Task: estimate the r²SCAN+rVV10 result for ThTaB$_{4}$ (Cmmm, no. 65) (spin-paired calculation).
Answer: volume 11.7 Å³/atom

Task: estimate the r²SCAN+rVV10 result for Y$_{3}$AlO$_{6}$ (Cmc2$_{1}$, no. 36).
Answer: volume 12.9 Å³/atom

Q: What does DFT-HSE06 give for Bi$_{24}$V$_{2}$O$_{41}$ (P222, no. 16)?
A: The volume is 16.4 Å³/atom.

Task: estimate the DFT-r2SCAN result for LiCu3 (I4/mmm).
Answer: volume 11.6 Å³/atom

Q: What does DFT-r2SCAN give for La2AlGe3 (Imm2)?
A: The volume is 23.9 Å³/atom.

Task: estimate the DFT-r2SCAN result for anti-NiAs-type niobium mononitride.
Answer: volume 10.7 Å³/atom
In the lab, it shows a volume of 10.55 Å³/atom (diffraction).

Q: What does DFT-r2SCAN give for MgAs$_{2}$O$_{4}$ (P4$_{2}$/mbc, no. 135)?
A: The volume is 14.0 Å³/atom.

Q: What does DFT-r2SCAN give for Al$_{31}$RhO$_{48}$ (R3, no. 146)?
A: The volume is 8.6 Å³/atom.